Computed values

orthorhombic Fr3KBr2Cl2 (Cmmm) by DFT-PBEsol → average volume per atom 43 Å^3/atom
orthorhombic ruthenium nickel silicide (RuNiSi) (Pnma) by DFT-HSE06 → average volume per atom 12 Å^3/atom
monoclinic Al5As2Sb3 (Cm) by DFT-PBEsol → average volume per atom 26 Å^3/atom
Fe2BiSb3F16 (Cm) by DFT-HSE06 → average volume per atom 15 Å^3/atom
Nb4SeS (Imma) by HSE06+D3(BJ) → average volume per atom 17 Å^3/atom
Fe3Pd2Ni2 (P-1) by DFT-r2SCAN → average volume per atom 13 Å^3/atom
triclinic Y2CBrCl (P1) by rev-vdW-DF2 → average volume per atom 23 Å^3/atom
monoclinic W2Mo8Cr intermetallic (C2/m) by r2SCAN+rVV10 → average volume per atom 15 Å^3/atom
VPd11 (Cmmm) by MEAM (force field) → average volume per atom 15 Å^3/atom
tetragonal Pt8Pd intermetallic (I4/mmm) by PET-MAD-S 1.6 (machine-learned potential) → average volume per atom 15 Å^3/atom
triclinic CuAgAl2S2Te2 (P1) by PET-OMat-S (machine-learned potential) → average volume per atom 24 Å^3/atom
orthorhombic Ca2Nb4Ir3Pt intermetallic (Amm2) by DFT-PBEsol → average volume per atom 20 Å^3/atom
La2YSc (R3m) by DFT-r2SCAN → average volume per atom 33 Å^3/atom
In2ZrTe3 (C2/m) by DFT (LDA) → average volume per atom 30 Å^3/atom
monoclinic cesium sodium vanadium oxide (Cs2NaVO4) (P21/m) by DFT-HSE06 → average volume per atom 20 Å^3/atom; vs observed: volume = 20.14 Å³/atom (diffraction)
BaTeS2 (P4mm) by DFT-PBEsol → average volume per atom 27 Å^3/atom